Calculated properties

Q: What does HSE06 give for Zn8HgMgSe6Te4 (C2, #5)?
A: The crystallographic density D_x is 5.467 g/cm³, the mean distance to the closest neighbouring atom is 2.539 Å, the lattice parameter a is 5.935 Å, the lattice parameter b is 29.87 Å, the cell parameter along the c axis is 5.934 Å and the β (conventional cell) is 90.24 °.

Task: estimate the r2SCAN+rVV10 result for Pt5SSe4Te5 (P3m1, #156).
Answer: electronic DOS in a window of about ±0.4 eV centered on the Fermi energy 0.347 states/eV per atom

Task: estimate the PET-OMAD-S (machine-learned potential) result for IrLa4SeS2 (P2/m, #10) (+1.2% uniaxial strain along [001]).
Answer: volume 25.8 Å^3/atom

Task: estimate the rVV10 result for Sn2V2S7Se (P3m1, #156) (at 1 GPa).
Answer: magnetic moment per atom 0.17 μB/atom

Q: What does r2SCAN give for CsAs4N3O6 (P6/mmm, #191) (+3.6% shear strain between [1-100] and [11-20])?
A: The CBM effective mass is 0.45 m0.

Task: estimate the PBEsol result for the platinum nickel germanide PtNi2Ge4 (R-3m, #166) (-2.4% biaxial strain in the (0001) plane).
Answer: electronic DOS in a window of about ±0.2 eV centered on the Fermi energy 0.350 states/eV per atom, E_strain 15.96 meV per atom and average of the two in-plane principal stresses (tension taken as positive) -7.104 GPa

Task: estimate the mTASK result for BeRb4AsP (R3m, #160) (on the lattice of Cs4BeAsP).
Answer: hole effective mass (harmonic mean over directions) 3.469 m0

Task: estimate the HSE06 result for the strontium lutetium hafnium oxide SrLu2HfO6 (R-3, #148) (+2% biaxial strain in the (0001) plane, other dimensions held).
Answer: computed direct gap E_g,dir 5.355 eV, E_strain 12.11 meV per atom and average of the two in-plane principal stresses (tension taken as positive) 6.342 GPa

Task: estimate the HSE06 result for the Ti-Ni-Al compound TiNiAl6 (C2/m, #12) (C2/m order with 83% unlike pairs).
Answer: electronic DOS in a window of about ±0.4 eV centered on the Fermi energy 0.308 states/eV per atom

Task: estimate the PBEsol result for the Ca-La-Sc-Cu compound CaLaScCu6 (P6/mmm, #191).
Answer: volume 17.7 Å^3/atom

Experiment gives AgSbS16F6 (C2/c) at ambient pressure a volume of 21.92 Å³/atom (diffraction).
Task: estimate the PET-OMAD-S+D3(BJ) (machine-learned potential) result for AgSbS16F6 (C2/c, #15) (at 1 GPa).
Answer: volume 18.7 Å^3/atom

Task: estimate the PBEsol result for the palladium indium tin antimonide Pd4InSn2Sb (I4/mmm, #139) (remark: doubtful).
Answer: electronic DOS in a window of about ±0.2 eV centered on the Fermi energy 0.561 states/eV per atom

Task: estimate the rVV10 result for InHgTeI (P3m1, #156).
Answer: CBM effective mass 0.14 m0

Task: estimate the PBEsol result for NaAs3O4I2 (Amm2, #38) (at 4 GPa).
Answer: hole effective mass (harmonic mean over directions) 0.540 m0

Q: What does LDA give for the Ti-In compound Ti5In2 (C2/m, #12) (remark: doubtful: it includes the strain energy of another functional's geometry)?
A: The formation energy per atom is -0.15 eV per atom.

Q: What does MACE-MPA-0 (machine-learned potential) give for the Fe-Pt-Pd compound Fe6PtPd (Fm-3m, #225) (+1% uniaxial strain along [001])?
A: The E_strain is 0.168 meV per atom and the uniaxial stress σ (positive in tension) is 0.462 GPa.